Calculations on tetragonal RhCo2NiAl4 [P4/mmm, no. 123] with DFT (PBE) yield an electronic DOS in a window of about ±0.4 eV centered on the Fermi energy of 0.433 states/eV per atom, a spin polarization P close to the Fermi level of 16.24 % and a maximum atom-resolved spin moment of 0.465 μB.
Calculations on hexagonal boron nitride [P-6m2, no. 187] with rVV10 yield a theoretical energy band gap of 4.32 eV. Measurements on it find an optical gap of 6.04 eV (deep-UV cryogenic micro-photoluminescence of the exciton).
With r2SCAN meta-GGA, we obtain for a (100)-oriented orthorhombic NiIrSi2 surface [Pmn21, no. 31] (3.4 Å thick film) an average nearest-neighbor distance ⟨dNN⟩ of 2.222 Å, a vertical distance between the film's topmost and bottommost nuclei of 1.769 Å and a separation of the closest pair of atoms of 2.200 Å.
With DFT (PBEsol), we obtain for SnGeSTe [Cm] a unit-cell parameter a of 7.119 Å, a b-axis lattice constant of 4.111 Å, a unit-cell edge length c of 7.251 Å, a density of 5.814 g/cm^3, an average nearest-neighbor distance ⟨dNN⟩ of 2.787 Å and a mean S–neighbor distance (6 nearest neighbors) of 2.827 Å.
With DFT-LDA, we obtain for cubic FeMo [Pm-3m, no. 221] (remark: doubtful: it includes the strain energy of another functional's geometry) a mixing enthalpy (reference states: Mo and Fe, both in space group Im-3m) of 71.93 meV per atom.
Calculations on a nanosheet of monoclinic MoTeSe [C2/m, no. 12] (1L) with DFT-LDA yield an energy of cleavage of 0.23 J/m^2.
With PET-OMat-S (machine-learned potential), we obtain for a (100)-oriented tetragonal KMgBi surface [P4/nmm, no. 129] (7.3 Å thick film) a γ_surf of 0.35 J/m^2.
With r²SCAN+rVV10, we obtain for a (11-20)-oriented trigonal SnGe2SSe2 surface [P3m1, no. 156] (5.9 Å thick film) (remark: doubtful: it includes the strain energy of another functional's geometry) a γ_surf of 0.47 J/m^2.
With HSEsol, we obtain for a thin film exposing the (110) face of indium(III) arsenide (thickness ≈ 9 Å, P substituted for the outermost As) a theoretical minimum direct band gap of 1.544 eV.
Calculations on tetragonal YRu2Si2 [I4/mmm, no. 139] with DFT (PBEsol) yield a cell volume per atom of 16.3 Å3/atom.
With r2SCAN meta-GGA, we obtain for a neutral missing Ru atom (site 1 of 4) in monoclinic Ru4PdNi3Si4 [Pm, no. 6] (24-site supercell) an average outward relaxation of the first-neighbor shell around the defect of -0.039 Å and a maximum host-atom displacement of 0.260 Å.
Calculations on monoclinic Ga6Al5InAs3Sb9 [Cm, no. 8] with PBE0 yield a theoretical energy band gap of 1.65 eV.
With SevenNet-0+D3(BJ) (machine-learned potential), we obtain for a sheet of TlGaSSe [P3m1] (2 layers) an energy of cleavage of 0.43 J/m^2.
Calculations on Fe4Ni [C2/m] with DFT (PBEsol) yield a unit-cell parameter a of 11.56 Å, a b-axis lattice constant of 3.956 Å, a unit-cell edge length c of 2.413 Å, a density of 8.563 g/cm^3, an average nearest-neighbor distance ⟨dNN⟩ of 2.409 Å and a conventional unit-cell parameter β of 97.71 deg.
Calculations on Ga on the Si site (next to 4 Mo, 5 Si and 1 W) in orthorhombic WMo2Si6 [C222, no. 21] (sublattice concentration 1/24) with DFT (PBEsol) yield a theoretical HOMO-LUMO energy gap ΔEHL of 0.000 eV.
With DFT (PBE), we obtain for a sheet of PbO a valence band maximum below the vacuum level of 4.50 eV.
Calculations on PdSeS [P21/c] with DFT (PBEsol) yield a cell volume per atom of 19.5 Å3/atom.
With SevenNet-0 (machine-learned potential), we obtain for MgHf2O5 [Cmcm] a ΔEf of -3.36 eV atom⁻¹.
With PET-MAD-S 1.6 (machine-learned potential), we obtain for trigonal In2GaP2Sb [P3m1, no. 156] a lowest optical phonon frequency at Γ (imaginary shown as negative) of 40.17 1/cm.
Calculations on a (010)-oriented monoclinic TaPO surface [P21/c, no. 14] (11.4 Å thick film) with DFT (PBE) yield an average nearest-neighbor distance ⟨dNN⟩ of 2.076 Å, a vertical distance between the film's topmost and bottommost nuclei of 9.868 Å and a separation of the closest pair of atoms of 1.866 Å.
Calculations on Zn9Te8Cl [Cm] (close pair) with DFT (PBEsol) (remark: doubtful) yield a defect pairing energy (negative when pairing is favourable) of -1.335 eV.
Calculations on P on the Si site (site 5 of 6) in rhombohedral NbSi6C7 [R3m, no. 160] (4.17% P doping) with rev-vdW-DF2 yield an electronic DOS in a window of about ±0.4 eV centered on the Fermi energy of 0.166 states/eV per atom.
With DFT (PBE), we obtain for a neutral Si vacancy (next to 1 Mo, 5 Si and 4 W) in W2MoSi6 [Fmmm] (27-atom cell) an electronic DOS in a window of about ±0.4 eV centered on the Fermi energy of 0.342 states/eV per atom.
With PBE+D3(BJ), we obtain for Ga8Te3Se3S2 [Pm] a cell volume per atom of 25.8 Å3/atom.